When orthorhombic V2O5 (space group Pbam, orthorhombic) (at the lattice parameters of Ta2O5) is calculated with PBE (remark: doubtful: a control may not isolate what it is meant to, or may not be quite as described), the mean nearest-neighbour (NN) spacing is 1.729 Å and the mean V-site bond distance (CN = 5) is 1.883 Å. When monoclinic In7P5As2 (space group C2, monoclinic) (C2 chemical order, 43% hetero-pairs) is calculated with PET-OMAD-S (machine-learned potential), the atomic volume is 26.2 A^3/atom. We ran SevenNet-0 (machine-learned potential) on orthorhombic TiTa (space group Cmmm, orthorhombic) ((001) plane strained biaxially by +1%) and found that its lowest optical phonon frequency at Γ (imaginary shown as negative) is 58.94 cm-1. When tetragonal CaSe2 (space group I4/mmm, tetragonal) is calculated with r2SCAN, the atomic volume is 27.6 A^3/atom. When tetragonal Ca2TiSiO6 (space group P4/mmm, tetragonal) is calculated with SevenNet-l3i5+D3(BJ) (machine-learned potential), the atomic volume is 10.4 A^3/atom. Experimentally, Ca2TiSiO6 (Fm-3m) has a volume of 10.17 Å³/atom (diffraction). When MnPtNi2 (space group P2/m) is calculated with SevenNet-0 (machine-learned potential), the GH is 53.08 GPa, the Young's modulus (Voigt–Reuss–Hill average) is 143.7 GPa, the VRH Poisson's ratio is 0.354, the longitudinal sound velocity vl (polycrystalline) is 4.439 km/s, the speed of sound (shear waves, polycrystal) is 2.112 km/s and the elastic Debye temperature θD is 302.2 K. We ran PBE on MgAgAs-type TiPtGe (uniaxial strain ε = +0.8% along [001]) and found that its density is 9.745 g/cc, its mean nearest-neighbour (NN) spacing is 2.595 Å, its shortest Ti–neighbor distance in the first coordination shell is 2.595 Å, its first-shell Ti bond distance (max.) is 2.595 Å and its ⟨ε⊥⟩ is -0.305 %. When rhombohedral Co3PO4F3 (space group R3, rhombohedral) is calculated with PBE+U, the formation energy is -2.08 eV/atom. We ran PBEsol on cubic Ti4Al3Ru (space group Im-3m, cubic) and found that its atomic volume is 15.3 A^3/atom. When orthorhombic CoNiSn2 (space group Pmm2, orthorhombic) is calculated with PBE, the N(E) within ~0.2 eV of EF is 0.571 states/eV per atom, the average Fermi velocity is 3.027 10⁵ m/s, the spin polarization ratio near the Fermi energy is -51.98 % and the maximum local spin moment is 0.525 Bohr magnetons. When monoclinic ordered Al0.5Ga0.5P0.75As0.25 (space group Pm, monoclinic) (at 2 gigapascals) is calculated with GLLB-SC, the effective mass of electrons is 0.31 m_0. We ran PBE on hexagonal Mg4PI5 (space group P-62m, hexagonal) and found that its density is 3.534 g/cc, its mean nearest-neighbour (NN) spacing is 2.687 Å, its a is 8.325 Å, its lattice constant c is 5.971 Å and its mean I-site bond distance (CN = 3) is 2.937 Å. We ran GLLB-SC on HfTiI8 (space group P2) and found that its theoretical direct band gap is 1.862 eV. We ran r2SCAN on ScBN2 (space group P3m1) (remark: doubtful) and found that its effective mass of electrons is 0.94 m_0. We ran optB88-vdW on MgIrAs2 (space group R3m) and found that its N(E) within ~0.2 eV of EF is 0.540 states/eV per atom and its average Fermi velocity is 4.654 10⁵ m/s. When hexagonal Ag6NAs (space group P-6m2, hexagonal) is calculated with PET-OMat-S (machine-learned potential) (remark: without LO-TO splitting), the highest-frequency Γ mode without LO–TO splitting is 261 cm-1. We ran PBE+rVV10L on hexagonal NbP (space group P-6m2, hexagonal) and found that its atomic volume is 15.9 A^3/atom. We ran LDA on rhombohedral YZn (space group R-3m, rhombohedral) and found that its atomic volume is 23.1 A^3/atom. Experimentally, YZn (Pm-3m) has a volume of 22.56 Å³/atom (diffraction). We ran SevenNet-0+D3(BJ) (machine-learned potential) on rhombohedral ordered Mg0.4Cd0.2Zn0.4O (space group R3m, rhombohedral) and found that its elastic stiffness coefficient c44 is 23.93 GPa, its VRH Poisson's ratio is 0.379, its longitudinal sound velocity vl (polycrystalline) is 5.808 km/s, its speed of sound (shear waves, polycrystal) is 2.567 km/s and its elastic Debye temperature θD is 367.8 K. When cubic NaBi2 (space group Fd-3m, cubic) is calculated with PET-OMat-S (machine-learned potential), the formation energy is -0.15 eV/atom. We ran LDA on trigonal ordered Cd0.25Hg0.75S0.625Se0.375 (space group P3m1, trigonal) (remark: doubtful: it includes the strain energy of another functional's geometry) and found that its formation energy is -0.34 eV/atom. We ran PBE on monoclinic ordered SnS0.25Se0.25Te1.5 (space group Pm, monoclinic) (remark: doubtful: the cells may differ in a second way, such as a distortion that only some of them made, so their differences needn't come from the stated change) and found that its N(E) within ~0.4 eV of EF is 0.404 states/eV per atom. When cubic BeO (space group F-43m, cubic) ((111) plane strained biaxially by +1.6%) is calculated with Tersoff (force field), the strain energy is 6.270 meV per atom and the mean in-plane stress (negative in compression) is 8.233 GPa. We ran revTPSS on tetragonal ordered Ba0.5Sr0.5HfO3 (space group P4/mmm, tetragonal) ((001) plane strained biaxially by +2%) and found that its effective mass of electrons is 0.49 m_0. We ran r2SCAN on tetragonal CoCu2 (space group I4/mmm, tetragonal) and found that its net spin moment is 0.58 μB/atom. We ran r2SCAN+rVV10 on rhombohedral ordered Sc0.5Ga0.5N (space group R-3m, rhombohedral) and found that its atomic volume is 10.4 A^3/atom. We ran rev-vdW-DF2 on tetragonal ZnSn3O4 (space group P4mm, tetragonal) and found that its effective mass of electrons is 0.58 m_0. We ran PET-MAD-S 1.6 (machine-learned potential) on fluorite-type TiH2 and found that its lowest optical phonon frequency at Γ (imaginary shown as negative) is 1151 cm-1. We ran SevenNet-l3i5+D3(BJ) (machine-learned potential) on rhombohedral ordered Mg0.5Cd0.5HfO3 (space group R3, rhombohedral) and found that its elastic stiffness coefficient c44 is 46.88 GPa, its VRH Poisson's ratio is 0.326, its longitudinal sound velocity vl (polycrystalline) is 5.262 km/s, its speed of sound (shear waves, polycrystal) is 2.675 km/s and its elastic Debye temperature θD is 386.7 K. When rhombohedral NaInO2 (space group R-3m, rhombohedral) ((0001) plane strained biaxially by +0.8%) is calculated with PBE, the atomic volume is 13.1 A^3/atom. When trigonal ordered Sc0.25Ga0.25Al0.5N (space group P3m1, trigonal) is calculated with PW91, the atomic volume is 11.9 A^3/atom. We ran PBE on cubic Ni4SnBi12 (space group Im-3, cubic) and found that its maximum local spin moment is 0.000 Bohr magnetons.